PBE gives orthorhombic PbTiO3 in Amm2, no. 38 (under biaxial strain of -0.75% in the (001) plane) a maximum first-shell bond length around lead of 2.607 Å and an out-of-plane strain ε_⊥ for the (001) orientation of 0.554 %.
PBE predicts that Cs2TiF6 in P-3m1 (remark: doubtful: it includes the strain energy of another functional's geometry) has a formation enthalpy of -3.25 eV atom⁻¹.
MACE-MPA-0 (machine-learned potential) predicts that tetragonal AlNbO4 in P-4m2, no. 115 (under 6 GPa pressure) has a volume of 9.9 A^3/atom.
WC gives CoFe in Pm-3m a DOS within ~0.2 eV of E_F of 0.749 states/eV per atom, an average Fermi velocity of 3.448 10⁵ m/s, an electron spin polarization in an energy window around E_F of -61.43 % and a largest atomic spin magnetic moment of 2.699 μ_B. Experimentally, CoFe (Pm-3m) has an ordered moment of 2.9 μB (for Fe, ordered alloy, neutron diffraction and magnetometer).
PBE gives tetragonal YLuGa2O6 in I-42m, no. 121 a formation enthalpy of -2.58 eV atom⁻¹.
PET-OMAD-S (machine-learned potential) gives Ta2S5 in Cmmm (at 3 GPa) a volume of 22.9 A^3/atom.
PET-OMat-S (machine-learned potential) gives monoclinic BiTi2SbO6 in Cm, no. 8 a G_H of 28.94 GPa and a VRH Young's modulus of 74.25 GPa.
PBE gives tetragonal LaCuOSe in P4/nmm, no. 129 (under biaxial strain of -2% in the (001) plane) an out-of-plane strain ε_⊥ for the (001) orientation of 2.267 %.
r2SCAN gives hexagonal HgF in P6_3mc, no. 186 (remark: doubtful: it includes the strain energy of another functional's geometry) a ΔE relative to I4/mmm of 355.3 meV/atom.
EAM (force field) gives hcp Ni a bulk elastic modulus of 176 GPa. When Ni (Fm-3m) is measured, the bulk modulus is 186 GPa (300 K).
r2SCAN predicts that NiZrO3 in R3c has a volume of 11.3 A^3/atom.
PBE predicts that fcc Co has a density of states at the Fermi level of 1.224 states/eV per atom, an average Fermi velocity of 3.764 10⁵ m/s, an electron spin polarization in an energy window around E_F of -73.60 %, a G_H of 103.2 GPa, a VRH Young's modulus of 266.3 GPa and a c11 of 295.3 GPa. Measurements on it find a Young's modulus of 199.7 GPa (β (fcc), 298 K) and a C11 of 225 GPa (298 K). Measurements on Co (ε, hexagonal, P63/mmc) find a shear modulus of 76 GPa.
SevenNet-0 (machine-learned potential) predicts that monoclinic Mg2Sb2O7 in C2/m, no. 12 has a bulk elastic modulus of 83 GPa.
optB88-vdW predicts that Zn2SSe in Ima2 has an energy difference ΔE with respect to the R3m ordered configuration of -1.370 meV/atom.
LDA+U predicts that a two-dimensional structure of NiClI (+1.2% in-plane biaxial strain) (remark: doubtful) has an E_vac − E_CBM of 4.49 eV.
PBE+D3 predicts that GaAl4BN6 in Cm (at 6 GPa) has a calculated bandgap of 3.63 eV.
optB88-vdW predicts that tetragonal Mg3SSe2 in I-4m2, no. 119 (remark: doubtful) has a harmonic mean of the directional hole effective masses of 0.640 m_0.
PBEsol gives orthorhombic ordered Sn0.5Ge0.5O2 in Cmmm, no. 65 (under biaxial strain of -1% in the (001) plane) a maximum first-shell bond length around tin of 2.057 Å and an out-of-plane strain ε_⊥ for the (001) orientation of 0.728 %.
r²SCAN+rVV10 predicts that cubic Nb3Sn has a DOS within ~0.2 eV of E_F of 1.348 states/eV per atom.
MS2 gives ZrTiN2 in P4/mmm a volume of 10.9 A^3/atom.
PET-MAD-S 1.6 (machine-learned potential) predicts that tetragonal WReS6 in P4/mmm, no. 123 has a volume of 25.0 A^3/atom.
PET-OMat-S (machine-learned potential) gives Y2AlN3 in C2/m a formation enthalpy of -1.33 eV atom⁻¹.
PET-OMAD-S (machine-learned potential) predicts that cubic RuLiGa2 in Fm-3m, no. 225 has a G_H of 37.36 GPa, a VRH Young's modulus of 101.4 GPa, a c11 of 131.5 GPa, a c12 of 111.4 GPa, a c44 of 82.44 GPa and an isotropic Poisson ratio (VRH) of 0.357.
PBE predicts that orthorhombic Pt2Pd4GeSi2 in Amm2, no. 38 (+1.6% strain applied along the [001] axis) has a volume of 15.1 A^3/atom.